Calculated properties

intermetallic YCuPb (space group #186), (10-10) surface, 15.8 Å film | HSE06 | theoretical bandgap energy 0.00 eV
PbSnSSe (space group P21/m), (010) surface, 4.2 Å film | r²SCAN | theoretical bandgap energy 1.66 eV
AlGaPSb (space group #8), (010) surface, 4.1 Å film | HISS | theoretical bandgap energy 2.49 eV
intermetallic TiPt5, (100) slab, about 10 Å thick, with Ir for the outermost Pt | HSE06 | theoretical bandgap energy 0.00 eV
Mo5S7SeTe2 (space group #8), two-dimensional structure, 1 layer | r2SCAN+D3(BJ) | theoretical bandgap energy 1.55 eV
intermetallic Co3CuAl2 (space group #99), (110) surface, 7.9 Å film | HSE06 | theoretical bandgap energy 0.00 eV
Pb4S3Se (space group #59), (100) surface, 6.3 Å film | PBEsol | theoretical bandgap energy 0.00 eV
intermetallic BaCaSr2Cd4 (space group #6) | HISS | theoretical bandgap energy 0.00 eV
Y4RuIr2 (space group R-3m) | HSE06 | theoretical bandgap energy 0.00 eV
gold tin arsenide (AuSnAs) (space group #5), (100) surface, 6.7 Å film | PBEsol | theoretical bandgap energy 0.00 eV
indium gallium aluminum oxide (InGa2AlO6) (space group #15), (100) surface, 9.3 Å film | HSE06 | theoretical bandgap energy 4.19 eV
intermetallic TiNi2CuAl2 (space group #38), (010) surface, 6.3 Å film | LDA | theoretical bandgap energy 0.00 eV
calcium bismuth antimonide (Ca2BiSb2) (space group #12) | HSE06 | theoretical bandgap energy 0.00 eV
intermetallic Sc3Cu (space group #71), (010) surface, 9.5 Å film | LDA | theoretical bandgap energy 0.00 eV
LaPtAuAl2, (100) film, about 9 Å thick (on the ordered crystal's own axes) | HSE06 | theoretical bandgap energy 0.00 eV
InSnS2Br (space group #11), two-dimensional structure, 2 layers | rev-vdW-DF2 | theoretical bandgap energy 1.49 eV
iron cobalt germanide (FeCo2Ge2) (space group #51) | AM05+SOC | theoretical bandgap energy 0.00 eV
intermetallic Ru2Co3 (space group #71), (001) surface, 12.6 Å film | PBEsol+SOC | theoretical bandgap energy 0.00 eV
Ta4V2MnCo5 (space group Amm2) | r²SCAN | theoretical bandgap energy 0.00 eV
palladium gallium fluoride (PdGaF6) (space group #2) | HSE06 | theoretical bandgap energy 0.00 eV
Zn2Ca2PbSrS6 (space group #38) | HSE06 | theoretical bandgap energy 3.22 eV
intermetallic FePt4Pd, (101) slab, about 11 Å thick, with Au for the outermost Pt | HSE12s | theoretical bandgap energy 0.00 eV
Y4ZnGa3 (space group Imm2), (100) surface, 4.0 Å film | r2SCAN+rVV10 | theoretical bandgap energy 0.00 eV
BeNaKGeCl6 (space group #146) | evGW@r2SCAN | theoretical bandgap energy 7.20 eV
HgHI (space group #1), two-dimensional structure, 1 layer | HSEsol | theoretical bandgap energy 2.38 eV
Al2In3P3As2 (space group #44) | sX-LDA | theoretical bandgap energy 1.19 eV
titanium niobium silicide (TiNb2Si2) (space group #127), (100) surface, 10.0 Å film | HSE06 | theoretical bandgap energy 0.00 eV
intermetallic IrCo2 (space group #187), (11-20) surface, 3.9 Å film | HSE06 (remark: not the ground state) | theoretical bandgap energy 0.00 eV
lanthanum aluminum oxide (La3AlO) (space group #221) | PBEsol | theoretical bandgap energy 0.00 eV
perovskite OsNaO3 | PBEsol | theoretical bandgap energy 0.00 eV; vs observed: band gap = 0.1 eV (extrapolated to 0 K, by optical conductivity)
Ti2PS2 (space group #166), two-dimensional structure, 2 layers | HISS | theoretical bandgap energy 0.00 eV
La6Co2N (space group C2/m) | HSE06 | theoretical bandgap energy 0.00 eV